Computed values

Sc6Co5 (space group Immm, No. 71)
functional: DFT (r2SCAN)
ρλ product along the least favorable axis: 51.0 ×10⁻¹⁶ Ω m²

BaGaH4I (space group C2/m, No. 12)
functional: DFT (r2SCAN)
m_e* (DOS): 0.81 m_0
CB effective density of states at 300 K: 1.8e+19 cm⁻³
splitting between the lowest and second-lowest conduction bands: 0.94 eV
valence-band hole effective mass: 2.8 m_0
hole density-of-states effective mass: 4.4 m_0
VB effective density of states at 300 K: 2.3e+20 cm⁻³

ZrTaFe (space group Imma)
functional: DFT (r2SCAN)
magnitude of the Fe spin magnetic moment with spin-orbit coupling: 2.12 Bohr magnetons

In6S7 (space group P21/m)
functional: hybrid DFT (HSE06)
calculated direct gap E_g^dir: 0.81 eV
calculated band gap in the presence of spin-orbit coupling: 0.81 eV
experimental value: band gap 0.75 eV (intrinsic dark conductivity), band gap 0.64 eV (single crystal, electrical conductivity and Hall coefficient against temperature)

SnBi3 (space group Pmm2, No. 25)
functional: r2SCAN+rVV10
real part of the dielectric constant at a wavelength of 633 nm: -30
dielectric loss factor ε″ at 633 nm wavelength: 26

TaNb2Se2S4 (space group P3m1, No. 156)
functional: r2SCAN+rVV10
modulus of hydrostatic compression: 34.5 GPa

SrMg2Si2 (space group I4/mmm, No. 139)
functional: DFT (r2SCAN)
L* value: 76
CIELAB a*: -3
b* coordinate in CIELAB colour space: 3
CIELAB chroma: 5

MnSc2Se2S2 (space group Cm, No. 8)
functional: DFT (r2SCAN)
Mn 3d orbital occupancy per atom: 5.3
DOS-weighted average of E − E_VBM over occupied Mn 3d states: -3.00 eV
Sc 3d orbital occupancy per atom: 1.6
Se 4p orbital occupancy per atom: 4.8
DOS-weighted average of E − E_VBM over occupied Se 4p states: -2.41 eV
S 3p orbital occupancy per atom: 4.9

YBO3 (space group Ama2, No. 40)
functional: r2SCAN+SOC
r²SCAN bandgap including SOC: 5.21 eV

CoNiIr2 (space group C2/m, No. 12)
functional: DFT (r2SCAN)
N(E_F) with SOC: 1.01 per eV per atom
atomization energy per atom with SOC: 5.48 eV/atom

InSn2Te4 (space group I-42d, No. 122)
functional: hybrid DFT (HSE06)
calculated VBM–CBM gap: 0.00 eV

Tb2Te3 (space group Fddd, No. 70)
functional: hybrid DFT (HSE06)
remark: 4f levels left out
calculated direct gap E_g^dir: 1.06 eV
calculated band gap in the presence of spin-orbit coupling: 0.75 eV
calculated SOC-corrected minimum direct gap: 0.75 eV

Li4RhZrO6 (space group C2)
functional: DFT (r2SCAN)
atomic volume: 9.5 Å3/atom

Tb3Au5Zn (space group Cmcm, No. 63)
functional: DFT (r2SCAN)
average Tb Bader charge: 1.69 e
average Au Bader charge: -1.07 e
average Zn Bader charge: 0.27 e

Cs3Mg2PaS6 (space group C2/m, No. 12)
functional: r2SCAN+rVV10 shifted to the HSE06 gap
RI (λ = 589 nm, ⊥ ab plane): 2.23
n (E ∥ a, λ = 589 nm): 2.29
refractive index along the b axis at 589 nm: 2.29

Ce2HTe2F (space group P-6m2, No. 187)
functional: DFT (r2SCAN)
first-neighbor distance r(Ce–F): 2.44 Å
first-neighbor distance r(Ce–H): 2.44 Å
first-neighbor distance r(Ce–Te): 3.27 Å

Sr2CuIn7 (space group P-4m2, No. 115)
functional: DFT (r2SCAN)
hyperbolic window width: 0.00 eV
mean ε2 over 800–2500 nm (interband only, no Drude term): 29

RbCeNiS3 (space group Cmcm, No. 63)
functional: r2SCAN+rVV10
average Rb Bader charge: 0.82 e
average Ce Bader charge: 1.90 e
average Ni Bader charge: 0.53 e
average S Bader charge: -1.08 e

YCu2Si2 (space group P4/nmm)
functional: DFT (r2SCAN)
imaginary part of the dielectric constant due to interband transitions at 0.5 eV: 58
imaginary part of the dielectric constant due to interband transitions at 0.75 eV: 31
imaginary part of the dielectric constant due to interband transitions at 1 eV: 21
imaginary part of the dielectric constant due to interband transitions at 1.25 eV: 19
imaginary part of the dielectric constant due to interband transitions at 1.5 eV: 19
imaginary part of the dielectric constant due to interband transitions at 2 eV: 18

Cd5Se4S (space group P3m1)
functional: r2SCAN+rVV10 shifted to the HSE06 gap
static refractive index n(0): 2.43
optical dielectric constant: 5.93
index of refraction at 589 nm: 2.64
long-wavelength birefringence: 0.012
optical birefringence at 589 nm: 0.059
photon energy hν at the 1 per micron onset of direct absorption: 1.66 eV

Cs3Y2NpTe6 (space group C2/m, No. 12)
functional: r2SCAN+rVV10
hole mass along the b-axis: 1.3 m_0
hole effective mass along the a axis: 1.6 m_0
m_h* (⊥ ab plane): 11 m_0

ScAlCO (space group R-3m, No. 166)
functional: DFT (r2SCAN)
aluminum electric field gradient (V_zz): 1.59 ×10²¹ V/m²
Al-site field-gradient asymmetry parameter: 0.00
magnitude of the Al quadrupole coupling constant: 5.63 MHz
position of the highest-frequency peak in the aluminum NQR spectrum: 1.69 MHz
carbon electric field gradient (V_zz): 0.28 ×10²¹ V/m²
C-site field-gradient asymmetry parameter: 0.00

NiCuSn (space group P42/mmc, No. 131)
functional: DFT (r2SCAN)
formation energy from the elements: -0.05 eV/atom

CoZn6 (space group Cmmm)
functional: DFT (r2SCAN)
shear modulus of elasticity: 57.2 GPa
Young's modulus of elasticity: 144 GPa
Poisson ratio: 0.26
theoretical density: 7.57 g cm⁻³
modulus of hydrostatic compression: 98.2 GPa
elastic anisotropy (universal index): 0.49